Simulation summary

compound	space group	system	functional	result	lab value
alpha-Sn	Fd-3m	at 6 GPa	LDA+SOC	near-Fermi-level density of states (DOS, window half-width ≈ 0.2 eV) 0.046 states/eV per atom	-
cubic MgCNi3	Pm-3m	-2.4% biaxial strain in the (001) plane	PBEsol	near-Fermi-level density of states (DOS, window half-width ≈ 0.2 eV) 0.833 states/eV per atom; Drude plasma energy ħω_p averaged over directions 3.457 eV; intraband plasma frequency ω_p (E ∥ ab) 3.467 eV; bare c-axis plasma frequency ω_p,c 3.436 eV; direction-averaged ρλ 10.63 10⁻¹⁶ Ω m²; resistivity–mean free path product in the basal plane 10.78 10⁻¹⁶ Ω m²	unstrained MgCNi3 (Pm-3m): plasma energy = 2.11 eV (polycrystal, 300 K, Drude-Lorentz fit to infrared conductivity)
kotulskite (PdTe)	P6_3/mmc	-2.4% uniaxial strain along [0001]	PBEsol+SOC	near-Fermi-level density of states (DOS, window half-width ≈ 0.2 eV) 0.512 states/eV per atom; mean magnitude of the group velocity on the Fermi surface 5.548 10⁵ m/s	-
cubic AuIn2	Fm-3m	-	r2SCAN	near-Fermi-level density of states (DOS, window half-width ≈ 0.2 eV) 0.333 states/eV per atom; mean magnitude of the group velocity on the Fermi surface 11.98 10⁵ m/s; Drude plasma energy ħω_p averaged over directions 7.548 eV; direction-averaged ρλ 11.15 10⁻¹⁶ Ω m²	-
PtCu	P63/mmc	-	vdW-DF2	near-Fermi-level density of states (DOS, window half-width ≈ 0.2 eV) 1.159 states/eV per atom; mean magnitude of the group velocity on the Fermi surface 2.550 10⁵ m/s	-
tetragonal ordered NbZr0.5Ti0.5N2	P4mm	on the lattice of Hf2ZrTiN4	r²SCAN+SOC	near-Fermi-level density of states (DOS, window half-width ≈ 0.2 eV) 0.437 states/eV per atom	-
β-LiAl	Fd-3m	-	PW91	near-Fermi-level density of states (DOS, window half-width ≈ 0.2 eV) 0.173 states/eV per atom; mean magnitude of the group velocity on the Fermi surface 5.492 10⁵ m/s; Drude plasma energy ħω_p averaged over directions 2.923 eV; direction-averaged ρλ 33.16 10⁻¹⁶ Ω m²	-
hexagonal NbC	P6_3/mmc	-	PBE	near-Fermi-level density of states (DOS, window half-width ≈ 0.2 eV) 0.481 states/eV per atom	-
trigonal AlAg	P3m1	on the lattice of AlCu	PBE	near-Fermi-level density of states (DOS, window half-width ≈ 0.2 eV) 0.245 states/eV per atom	-
rock-salt ZrC	Fm-3m	-	PBE	near-Fermi-level density of states (DOS, window half-width ≈ 0.2 eV) 0.151 states/eV per atom; mean magnitude of the group velocity on the Fermi surface 5.602 10⁵ m/s; Drude plasma energy ħω_p averaged over directions 3.170 eV; direction-averaged ρλ 31.49 10⁻¹⁶ Ω m²	-
cubic RuWMo2	Fm-3m	on the lattice of NbWMo2	LDA	near-Fermi-level density of states (DOS, window half-width ≈ 0.2 eV) 1.319 states/eV per atom; mean magnitude of the group velocity on the Fermi surface 3.499 10⁵ m/s	-
C15 HfZn2	Fd-3m	-0.8% biaxial strain in the (001) plane	PBEsol	near-Fermi-level density of states (DOS, window half-width ≈ 0.2 eV) 1.118 states/eV per atom; Drude plasma energy ħω_p averaged over directions 3.891 eV; intraband plasma frequency ω_p (E ∥ ab) 3.763 eV; bare c-axis plasma frequency ω_p,c 4.135 eV; direction-averaged ρλ 9.762 10⁻¹⁶ Ω m²; resistivity–mean free path product in the basal plane 10.53 10⁻¹⁶ Ω m²	-
orthorhombic ordered W0.5Mo0.5	Cmmm	-	WC	near-Fermi-level density of states (DOS, window half-width ≈ 0.2 eV) 0.546 states/eV per atom; mean magnitude of the group velocity on the Fermi surface 7.828 10⁵ m/s; Drude plasma energy ħω_p averaged over directions 8.165 eV; direction-averaged ρλ 6.877 10⁻¹⁶ Ω m²	-
cubic Rb	Im-3m	+1.6% biaxial strain in the (001) plane, other dimensions held	LDA	near-Fermi-level density of states (DOS, window half-width ≈ 0.2 eV) 0.894 states/eV per atom; mean magnitude of the group velocity on the Fermi surface 7.084 10⁵ m/s; elastic strain energy 0.638 meV per atom; mean in-plane stress σ_∥ (positive = tensile) 0.100 GPa	-
tetragonal NbSiAs	P4/nmm	-1.2% biaxial strain in the (001) plane	PBE	near-Fermi-level density of states (DOS, window half-width ≈ 0.2 eV) 0.203 states/eV per atom; elastic strain energy 5.283 meV per atom; mean in-plane stress σ_∥ (positive = tensile) -4.245 GPa	-
tetragonal RhO2	P4_2/mnm	-	r2SCAN	near-Fermi-level density of states (DOS, window half-width ≈ 0.2 eV) 0.613 states/eV per atom; Drude plasma energy ħω_p averaged over directions 3.699 eV; intraband plasma frequency ω_p (E ∥ ab) 3.879 eV; bare c-axis plasma frequency ω_p,c 3.308 eV; direction-averaged ρλ 11.09 10⁻¹⁶ Ω m²; resistivity–mean free path product in the basal plane 10.60 10⁻¹⁶ Ω m²	-